Calculations on PbMo6S8 (R-3, rhombohedral) with r2SCAN yield a volume of 19.2 Å³/atom. In the lab, it shows a volume of 18.63 Å³/atom (diffraction).
Calculations on LaGe (Cmcm, orthorhombic) with r2SCAN yield a volume of 26.9 Å³/atom. When it is measured, the volume is 26.46 Å³/atom (diffraction).
With r2SCAN, we obtain for Ca2ZnGe3 (P63/mmc) a volume of 22.2 Å³/atom.
Calculations on SrCaF4 (Cmc21) with r2SCAN+rVV10 yield a volume of 15.5 Å³/atom.
With PBEsol, we obtain for NiSn2 (Fm-3m, cubic) a volume of 19.8 Å³/atom.
Calculations on CuSn2As3 (Cc) with r2SCAN+rVV10 yield a volume of 25.2 Å³/atom.
Calculations on PrMg5 (P6/mmm, hexagonal) with r2SCAN yield a volume of 25.7 Å³/atom.
With r2SCAN+rVV10, we obtain for Ge2TeS (Pm, monoclinic) a volume of 25.2 Å³/atom.
With r2SCAN, we obtain for pyroxene-type BiGaO3 a volume of 13.9 Å³/atom.
With r2SCAN+rVV10, we obtain for CaZn4Te5 (I-4m2) a volume of 30.7 Å³/atom.
Calculations on CaLaCrTiO6 (Cm, monoclinic) with r2SCAN yield a volume of 11.5 Å³/atom.
Calculations on Y12Cu5Sn (Immm) with r2SCAN yield a volume of 26.0 Å³/atom.
With r2SCAN, we obtain for Y4RuCd (F-43m, cubic) a volume of 26.3 Å³/atom.
Calculations on GdZnTl (P63/mmc, hexagonal) with r2SCAN yield a volume of 23.2 Å³/atom.
Calculations on Gd2InSbO7 (Imma) with r2SCAN yield a volume of 13.2 Å³/atom.
With r2SCAN, we obtain for Pd2GaTe (Pmmn, orthorhombic) a volume of 19.0 Å³/atom.
With r2SCAN, we obtain for SmFe2Ge2 (I4/mmm, tetragonal) a volume of 17.2 Å³/atom.
With r2SCANh, we obtain for cubic LaAlO3 (Pm-3m) a volume of 10.8 Å³/atom. Measurements on it find a volume of 11.08 Å³/atom (diffraction).
Calculations on BaLaMgRuO6 (F-43m, cubic) with r2SCAN yield a volume of 12.6 Å³/atom.
With r2SCAN+rVV10, we obtain for HgCd2Te2Se (I-4m2, tetragonal) a volume of 32.5 Å³/atom.
With r2SCAN, we obtain for Sr4BiAsO (I4mm, tetragonal) a volume of 29.9 Å³/atom.
Calculations on TbNb6Sn6 (P6/mmm, hexagonal) with r2SCAN yield a volume of 21.4 Å³/atom. Experimentally, TbNb6Sn6 (P6/mmm) has a volume of 21.12 Å³/atom (293 K, diffraction).
With rev-vdW-DF2, we obtain for TeSe (P1, triclinic) a volume of 29.0 Å³/atom.
Calculations on Lu2CoAl3 (P63/mmc) with r2SCAN yield a volume of 17.8 Å³/atom.
Calculations on BaCa6Mg6 (Immm, orthorhombic) with r2SCAN yield a volume of 34.2 Å³/atom.
Calculations on Li2MnCrO4 (C2/m, monoclinic) with r2SCAN yield a volume of 8.9 Å³/atom.
Calculations on ZnMnTi2O6 (R3, rhombohedral) with r2SCAN yield a volume of 10.5 Å³/atom.
With r2SCAN+rVV10, we obtain for benitoite-type BaSi4O9 a volume of 12.2 Å³/atom.
Calculations on Y5HgTe4 (I4/m, tetragonal) with r2SCAN+rVV10 yield a volume of 29.0 Å³/atom.
Calculations on ScHf2N3 (P-3m1, trigonal) with r2SCAN yield a volume of 11.5 Å³/atom.
Calculations on Sc2MgN (Pmmn, orthorhombic) with r2SCAN yield a volume of 17.4 Å³/atom.
Calculations on Lu2CoGe6 (C2/m) with r2SCAN yield a volume of 18.2 Å³/atom.